* GaIn₃N₄ (P3m1), under biaxial strain of +2.4% in the (101̄0) plane: DFT-PBEsol energy relative to the unstrained cell 12.45 meV/atom, mean in-plane stress, positive in tension 5.788 GPa
* Mo₂SSe₃, freestanding sheet, ε = +4% along the shortest lattice translation, zero transverse strain: DFT (r2SCAN) theoretical smallest direct gap 1.389 eV
* Bi₂SbTe₃ (P3m1): hybrid DFT (HSE06) (remark: doubtful: the gap is so narrow that the bands may be crossed or inverted) theoretical smallest direct gap 0.096 eV
* Fe2AsI, sheet, -0.5% uniaxial strain in its plane, at right angles to a shortest lattice vector: rVV10 density of states within about 0.2 eV of the Fermi level 0.673 states/eV per atom, spin polarisation near the Fermi level 4.87 %, largest spin moment on one atom 2.423 μB
* 4H-Cu (P63/mmc): PW91 density of states within about 0.2 eV of the Fermi level 0.306 states/eV per atom, mean Fermi velocity 9.822 10⁵ m/s
* MoW₂O₉ (Cmmm): DFT-PBE longest distance from W to its first shell of neighbours 1.918 Å
* SrSnO3 (Imma), -1.5% biaxial strain in the (001) plane: DFT-PBEsol lattice constant a 5.632 Å, lattice constant b 7.935 Å, lattice constant c 5.833 Å, density 6.481 g/cm³, mean distance to the nearest neighbour 2.135 Å, shortest distance from Sr to its first shell of neighbours 2.473 Å; vs experiment: unstrained SrSnO3 (perovskite, Pnma): density = 6.434 g/cm³ (from unit-cell volume)
* Ni₃Ru₃WTi (Pmm2), under biaxial strain of +1.5% in the (100) plane: PET-OMat-S (machine-learned potential) energy relative to the unstrained cell 4.762 meV/atom, mean in-plane stress, positive in tension 3.689 GPa
* Al₃InAs₄ (P2/m), under 7.5 GPa: DFT (r2SCAN) volume 18 Å³/atom
* Ga2SeS (P-6m2): PBE+D3(BJ) volume 23 Å³/atom
* tetradymite-type Sb₂SeTe₂ (R3̄m): PBE+D3(BJ) lattice constant a 4.188 Å, lattice constant c 29.31 Å, density 6.463 g/cm³, mean distance to the nearest neighbour 2.987 Å, shortest distance from Te to its first shell of neighbours 2.985 Å, longest distance from Te to its first shell of neighbours 2.985 Å; vs experiment: a = 4.178, c = 29.896 Å (rhombohedral tetradymite, 300 K, hexagonal setting, powder XRD)
* CoCu2 (I4/mmm), -1% biaxial strain in the (110) plane: vdW-DF-cx volume 11 Å³/atom